Calculated properties

| formula | symmetry | case | functional | remark | result | lab value |
|---|---|---|---|---|---|---|
| ZrNiGe half-Heusler | - | Sb_Ge defect, 1 out of 8 | HSE | - | calculated largest eigenvalue gap in the neighborhood of the Fermi level 0.726 eV; calculated gap between the highest occupied and lowest unoccupied levels 0.000 eV | - |
| GaAl4N5 | I-4 | (100) surface, 10.4 Å film | TASK | - | electron affinity 3.92 eV | - |
| F6 K1 Rb2 Rh1 | Fm-3m, no. 225 | - | GGA-PBEsol | - | volume per atom 17.5 Å³ per atom | volume = 17.48 Å³/atom (diffraction) |
| ordered Ba0.5Sr0.5RuO3 | Imm2, no. 44 | - | GGA-PBEsol | - | net magnetic moment μ 0.33 Bohr magnetons per atom | - |
| Cd3Zn5Se8 | Pmm2 | neutral Zn vacancy (site 5 of 5), 32-atom cell | r²SCAN | doubtful: the moment doesn't fit the electron count, so bands are partly filled on this k-mesh | net μ_spin per cell 1.037 Bohr magnetons; largest single-site spin moment (m_max) 0.215 Bohr magnetons | - |
| Al2 Co1 Ni2 Ti1 | Cmmm, no. 65 | (010)-oriented surface, 12.4 Å thick film | r²SCAN | - | surface formation energy 1.53 J/m^2 | - |
| ordered InP0.4Sb0.6 | Immm, no. 71 | (010)-oriented surface, 11.5 Å thick film | HSE | - | calculated band-gap energy 0.00 eV | - |
| CeMnFeGe2 | I-4m2 | - | GGA-PBEsol | doubtful | net magnetic moment μ 0.59 Bohr magnetons per atom | - |
| W3GaAl3Ge2 | C2 | (001) surface, 13.3 Å film | r²SCAN | - | work function Φ 4.39 eV | - |
| Ir1 Y3 | Pnma, no. 62 | (010)-oriented surface, 4.6 Å thick film | r²SCAN | - | work function Φ 2.72 eV | - |
| Ni1 S4 V2 | C2/m, no. 12 | - | MACE-MPA-0 (machine-learned potential) | - | E_form -0.80 eV atom⁻¹ | - |
| La1 Li2 Na1 P2 | P-3m1, no. 164 | - | BLYP+D3 | doubtful: it includes the strain energy of another functional's geometry | E_form -1.17 eV atom⁻¹ | - |
| Ag1 Co3 | P-6m2, no. 187 | (11-20)-oriented surface, 7.7 Å thick film | MACE-MPA-0 (machine-learned potential) | - | surface formation energy 1.49 J/m^2 | - |
| Rh1 Ta2 V1 | P42/mmc, no. 131 | W_Ta defect, 1 out of 16 | PET-OMat-S (machine-learned potential) | - | substitution energy E_sub 0.36 eV | - |
| ZrS2 (zirconium disulfide) | R-3m, no. 166 | - | vdW-DF3-opt1 | - | calculated Eg (direct) 1.468 eV | - |
| SnSe (tin selenide) | - | (110) thin film, thickness ≈ 8 Å, Te substituted for the outermost Se | HSE03 | doubtful | work function Φ 3.88 eV | - |
| Ag7 Rh1 | Fm-3m, no. 225 | - | PBEsol+DMFT | - | maximum PM-phase persistent d-shell moment 0.152 Bohr magnetons; largest instantaneous d-shell magnetic moment 1.152 Bohr magnetons | - |
| Rh2 Ta1 | Cmmm, no. 65 | (010)-oriented surface, 6.0 Å thick film | LDA | - | DOS within ~0.2 eV of EF 0.639 states/eV per atom | - |
| ZrS3 (zirconium trisulfide) | P21/m, no. 11 | - | HSE06+D3 | - | calculated Eg (direct) 2.039 eV | smallest direct gap = 2.57 eV (ZrSe3 type, single crystal, E perpendicular to b, optical absorption) |
| K2SiH6 (potassium hexahydridosilicate) | Fm-3m, no. 225 | - | HSE | - | lattice parameter a 7.810 Å | a = 7.843 Å (powder X-ray diffraction) |
| Ni2Ge3O8 | C2/m | (110) surface, 4.9 Å film | r²SCAN+rVV10 | - | ionization potential 6.54 eV | - |
| Ge3 Mo1 Pd2 | Pmc21, no. 26 | - | GGA-PBEsol | - | DOS within ~0.4 eV of EF 0.301 states/eV per atom | - |
| La2 Mg1 O1 Y1 | P4/mmm, no. 123 | La_Mg^0 defect, 40-atom cell, chemical potentials of the pure elements | PET-OMAD-S (machine-learned potential) | - | E_f 0.28 eV | - |
| Li1 O3 Re1 | R3c, no. 161 | (11-20)-oriented surface, 5.1 Å thick film | AM05 | - | calculated band-gap energy 0.00 eV | - |
| HfZr2MoC4 | R3m | neutral Hf-on-Zr antisite (site 1 of 2), 32-atom cell, from the pure elements | r²SCAN | doubtful: the cell's symmetry or starting geometry may have kept it from a lower structure | E_f -0.19 eV | - |
| Co1 In8 | P31m, no. 157 | v_In^0 defect (next to 1 Co and 8 In), supercell of 27 atoms, under indium-rich conditions | SevenNet-l3i5 (machine-learned potential) | - | E_f 0.26 eV | - |
| Au5 Ba1 | P6/mmm, no. 191 | - | GGA-PBEsol | - | DOS within ~0.2 eV of EF 0.402 states/eV per atom | - |
| Mn9Si2Ge | P-3m1 | - | vdW-DF-C09 | - | calculated band-gap energy 0.00 eV | - |
| Ca2Cu2Si | C2/c | (010) surface, 11.0 Å film | r²SCAN | - | calculated band-gap energy 0.00 eV | - |
| Se10 Sn2 Ti2 Zr1 | C2/m, no. 12 | ultrathin sheet, 2-layer-thick film | r²SCAN+D3(BJ) | - | electron affinity 5.48 eV | - |
| 2H-tantalum diselenide | - | Fe_Ta defect, 1 out of 8 | rVV10 | - | substitution energy E_sub 1.36 eV | - |
| Al6 Ga1 N8 Y1 | P-42m, no. 111 | v_N^0 defect (next to 3 Al and 1 Y), 32-atom cell, chemical potentials of the pure elements | GGA-PBEsol | - | E_f 4.37 eV | - |